First-principles data

When β-ZnMoO$_{4}$ ((100) biaxial strain, ε$_{∥}$ = -4.5%, ε$_{⊥}$ = 0) is calculated with HSE06 (remark: without LO-TO splitting), the top zone-centre optical mode is 963 cm^-1. When unstrained ZnMoO4 (P2/c) is measured, the highest zone-centre phonon is 878 cm⁻¹ (powder, FT-Raman).

When Ge$_{3}$Si$_{2}$C (I-4m2) (external pressure of 5 GPa) is calculated with PBEsol, the calculated energy gap is 0.00 eV.